Compound, Space group, System, Theory, Remark, Result, expt.
Cu3S2Se, P-6m2, -3% biaxial strain in the (0001) plane, PBEsol, -, lattice constant a 3.687 Å; lattice constant c 16.86 Å; density 5.585 g/cm³; mean distance to the nearest neighbour 2.206 Å; shortest distance from Cu to its first shell of neighbours 2.129 Å; longest distance from Cu to its first shell of neighbours 2.316 Å, -
Cd2GeSiN4, P21, -, PBEsol, -, density 6.364 g/cm³; mean distance to the nearest neighbour 1.898 Å; lattice constant a 5.505 Å; lattice constant b 5.337 Å; lattice constant c 6.778 Å; β of the conventional cell 90.36 °, -
LaGaPb, P63/mmc, -, rev-vdW-DF2, -, density of states within about 0.2 eV of the Fermi level 0.325 states/eV per atom, -
NaAlH4, I41/a, -, PBE, without LO-TO splitting, highest zone-center phonon frequency 1754 cm⁻¹, highest zone-centre phonon = 1762 cm⁻¹ (Raman)
Hf3Zr, Pmm2, -, PBEsol, -, lowest optical phonon at the zone centre (negative if imaginary) 65.58 cm⁻¹, -
Ni, Im-3m, -, PBEsol, -, net magnetic moment 0.55 μB per atom, "Ni (bcc, Im-3m): saturation moment per atom = 0.52 μB (film under 3.5 nm thick on GaAs(001))"
Li2Mn3TaO8, C2/m, -, PBE+U, -, largest spin moment on one atom 3.792 μB, -
chalcopyrite ZnGeAs2, -, -, PBE, -, volume 23.5 Å³ per atom, volume = 22.40 Å³/atom (diffraction)
SrZrO3, Imma, -, PET-OMat-S+D3(BJ) (machine-learned potential), -, volume 13.9 Å³ per atom, SrZrO3 (Pnma): volume = 13.79 Å³/atom (diffraction)
ordered Ta0.75Nb0.25C, Pm-3m, biaxially strained by +1.6% in the (001) plane, SevenNet-l3i5 (machine-learned potential), -, lowest optical phonon at the zone centre (negative if imaginary) 73.33 cm⁻¹, -
CrSiTe3, -, "two-dimensional crystal, biaxial in-plane strain ε = +3%", PBE, -, calculated band gap 0.83 eV, -
SnCSi2O8, P3m1, -, PET-OMat-S (machine-learned potential), -, volume 17.7 Å³ per atom, -
ZnO, F-43m, -, rev-vdW-DF2, -, transverse speed of sound in a polycrystal 2.642 km/s; elastic Debye temperature 386.0 K, "ZnO (P63mc): Debye temperature = 440 K (calorimetric, adiabatic calorimetry below 20 K); ZnO (zincite, P63mc): transverse speed of sound = 2.95 km/s"
BaSrTi2O6, Fm-3m, -1.5% uniaxial strain along [111], rigid-ion Morse (force field), -, lowest optical phonon at the zone centre (negative if imaginary) 130.9 cm⁻¹, -
ZrSSe, P21/m, -, LDA, doubtful: it includes the strain energy of another functional's geometry, formation energy -1.60 eV per atom, -
Ga4NP2As, Amm2, at 8 GPa, PBEsol, -, density of states within about 0.2 eV of the Fermi level 0.088 states/eV per atom, -